First-principles data

With r2SCAN+rVV10, we obtain for the (112) facet of ditantalum silicide (Ta2Si) [I4/mcm] a work function of 4.16 eV.

Calculations on strontium bromide (SrBr2) [Pnma] with r2SCAN+rVV10 yield a volume of 29.9 Å³/atom. Experimentally, SrBr2 (P4/n) has a volume of 32.08 Å³/atom (diffraction).

Calculations on a surface with NC–Si(NH)–O–Si–Br dimers at a strain of +1% with r2SCAN ΔSCF with a full core hole yield a N 1s shift of -0.78 eV, a Si 2p shift of the left atom of 1.70 eV and a Si 2p shift of the right atom of 1.60 eV.

With PBEsol, we obtain for GaAs: the GaAs(110) surface with 1 O, 1 S and 2 H added, structure 93506c an energy from the start of -1.58 eV.

Calculations on a crystal of ZnTe grown at anion share 1 and a temperature of 800 °C, with lithium doping of 10^19.4 per cm³ with HSE (33% exact exchange) defect energies in mass action (remark: in holes, at the solubility limit) yield a log10 of the doping limit per cm³ of 19.41.

With LDA, we obtain for Ge impurity in strained Si(001) under Br (ε = −2%, Δμ_Br = −0.35 eV) a surface energy of 0.594 J/m², a clearing potential of -1.08 eV, a distance to a phase boundary of 0.73 eV and a segregation energy of -0.0410 eV.

Calculations on In2O3: In2O3 with 1 Al, 1 N and 2 H added, and 1 In removed, in charge state −1, structure 67b3df with PBEsol yield an energy from the start of -3.42 eV.

With r2SCAN+rVV10, we obtain for HgTi [P4/nmm] a density of 11.04 g/cm³, a cohesive energy of 2.90 eV/atom and a states at Fermi level of 0.69 per eV per atom.

With r2SCAN, we obtain for GaAs, doped with 10^18 cm⁻³ Ge, grown at 800 °C with anion share 0 and 10^−3.5 bar of hydrogen, annealed at 350 °C a log10 of the holes per cm³ of 17.91, an acceptor level of 0.0323 eV, a log10 of the compensating charge per cm³ of 12.17 and a supersaturation of -0.920 eV.

With r²SCAN, we obtain for AcMgNi4 [F-43m] a net magnetic moment of 0.13 μB/atom.

Calculations on ordered Mg0.5Zn0.5O [R-3m] with r²SCAN yield a formation energy of -2.27 eV/atom.

With r2SCAN+rVV10, we obtain for TiLaSbO6 [P312] a mean electron effective mass of 1.15 m_e.

With HSE06, with the vacuum from r2SCAN+rVV10, we obtain for the (010) surface of Cu3TaTe2Se2 [Cmm2] an ionisation energy by HSE06 of 4.84 eV and an electron affinity by HSE06 of 2.99 eV.

With LDA, we obtain for Rb3BaH5 [P63/mmc] a density of 3.39 g/cm³.

With r2SCAN+U, we obtain for a Va_O[0] center in Ruddlesden-Popper FeSr2O4 a change of the net moment by a vacancy of 2 μB.

With HSE06, we obtain for indium arsenate (InAsO4) [P2_1/c] a calculated least direct gap of 2.57 eV.

With r2SCAN+rVV10, we obtain for Cu4CsAs2 [P6_3/mmc] a net magnetic moment of 0.00 μB/atom.

Calculations on ThRb2B6O12 [R-3] with r2SCAN+rVV10 yield a density of 3.89 g/cm³ and a cohesive energy of 6.62 eV/atom.

Calculations on CoRhO4H2 [Cm] with r2SCAN+rVV10 yield a formation energy of -1.09 eV/atom.

With r²SCAN, we obtain for YTaC2 [P4/nmm] a density of 7.98 g/cm³, a cohesive energy of 7.28 eV/atom and a states at Fermi level of 0.049 per eV per atom.

With r²SCAN, we obtain for rocksaline WMgN2 a density of 10.13 g/cm³ and a cohesive energy of 5.89 eV/atom.

Calculations on GaAs, doped with 10^18 cm⁻³ Zn, grown at 650 °C with anion share 0.5 with HSE (33% exact exchange) defect energies in mass action (remark: an upper limit) yield a log10 of the compensating charge per cm³ of 12.

Calculations on BeZnTe2 [Pmc2_1] with HSE06 yield a formation energy of -0.54 eV/atom.

With HSE06+D3, we obtain for GaScCO [R3m] a net magnetic moment of 0.00 μB/atom.